{"compound": "rhombohedral CsHgN3O6", "space_group": "R3, #146", "system": "ε_biax = -4.5% in the (0001) plane", "method": "PET-OMat-S (machine-learned potential)", "volume [Å³ per atom]": 16}
{"compound": "trigonal InB3N3Sb", "space_group": "P3m1, #156", "method": "rev-vdW-DF2", "volume [Å³ per atom]": 11}
{"compound": "rhombohedral lanthanum ferrite", "system": "uniaxial [11-20] strain of -1%", "method": "r²SCAN", "lattice constant a [Å]": 5.610, "lattice constant c [Å]": 13.48, "density [g/cm³]": 6.627, "mean distance to the nearest neighbour [Å]": 2.083, "shortest distance from La to its first shell of neighbours [Å]": 2.393, "longest distance from La to its first shell of neighbours [Å]": 2.873, "experimental value": "unstrained LaFeO3 (orthorhombic perovskite, Pbnm, Pnma): density 6.705 g/cm³ (powder, XRD Rietveld refinement)"}
{"compound": "cubic CuAlF4", "space_group": "P-43m, #215", "method": "r²SCAN", "electron effective mass [electron masses]": 0.56}
{"compound": "trigonal Ta2TiSi3C6", "space_group": "P3m1, #156", "system": "ε_biax = +2% in the (11-20) plane", "method": "PBEsol", "energy relative to the unstrained cell [meV/atom]": 12.07, "mean in-plane stress, positive in tension [GPa]": 8.025}
{"compound": "B8 beryllium selenide", "system": "P = 6 GPa", "method": "LDA", "electron effective mass [electron masses]": 0.43}
{"compound": "TaGe2", "space_group": "Pnma", "method": "PBEsol", "volume [Å³ per atom]": 17, "experimental value": "TaGe2 (P6222): volume 15.79 Å³/atom (diffraction)"}
{"compound": "tetragonal Mg2Sc2Ta", "space_group": "I4/mmm, #139", "method": "HSE06", "density of states within about 0.2 eV of the Fermi level [states/eV per atom]": 0.619}
{"compound": "orthorhombic Sn2Cd3S3Se2", "space_group": "Imm2, #44", "method": "PBEsol", "electron effective mass [electron masses]": 0.29}
{"compound": "TaTiSi", "space_group": "P4/nmm", "method": "r²SCAN", "theoretical band gap [eV]": 0.0}
{"compound": "orthorhombic Ti4MoGeSi2", "space_group": "Imm2, #44", "method": "r2SCAN+SOC", "theoretical band gap [eV]": 0.0}
{"compound": "cubic LaRu4Sb12", "space_group": "Im-3, #204", "method": "r2SCAN+rVV10", "density of states within about 0.4 eV of the Fermi level [states/eV per atom]": 0.508}
{"compound": "tetragonal silicon disulfide", "system": "P = 6 GPa", "method": "HSE06", "change in volume [%]": -15.10}
{"compound": "cubic CmPt2", "space_group": "Fd-3m, #227", "system": "uniaxial [111] strain of -1%", "method": "HSE06", "density of states within about 0.2 eV of the Fermi level [states/eV per atom]": 0.309, "spin polarisation near the Fermi level [%]": 28.51, "largest spin moment on one atom [μB]": 6.921}
{"compound": "InB3N4", "space_group": "Amm2", "method": "MS2", "electron effective mass [electron masses]": 0.78}
{"compound": "monoclinic TaPt2S3Se3", "space_group": "Cm, #8", "system": "ε_biax = +2.4% in the (100) plane", "method": "HSE06+D3(BJ)", "density of states within about 0.2 eV of the Fermi level [states/eV per atom]": 0.302}
{"compound": "cubic Sc2Ru6B", "space_group": "Fm-3m, #225", "method": "HSE06", "density of states within about 0.2 eV of the Fermi level [states/eV per atom]": 0.692}
{"compound": "tetragonal Ti4FeNi3", "space_group": "P4/mmm, #123", "method": "r²SCAN", "volume [Å³ per atom]": 13}
{"compound": "cubic In3S4", "space_group": "P-43m, #215", "method": "PET-OMat-S (machine-learned potential)", "elastic Debye temperature [K]": 109.5}
{"compound": "tetragonal MnPd3Zn4", "space_group": "P4/mmm, #123", "method": "LDA", "density of states within about 0.2 eV of the Fermi level [states/eV per atom]": 0.395, "spin polarisation near the Fermi level [%]": -21.23, "largest spin moment on one atom [μB]": 2.833}
{"compound": "MgIr2Sn2", "space_group": "Pmmn", "method": "PBEsol", "remark": "without LO-TO splitting", "highest zone-center phonon [cm⁻¹]": 299}
{"compound": "tetragonal Cs2NbO3F", "space_group": "I4mm, #107", "method": "RPA@r2SCAN", "formation energy [eV per atom]": -2.7}
{"compound": "tetradymite-type Bi2Te2Se", "space_group": "R-3m", "method": "optB86b-vdW", "volume [Å³ per atom]": 33}
{"compound": "orthorhombic Nb4CrB6", "space_group": "Cmmm, #65", "method": "PET-OMat-S (machine-learned potential)", "lowest optical phonon at the zone centre (negative if imaginary) [cm⁻¹]": 130.8}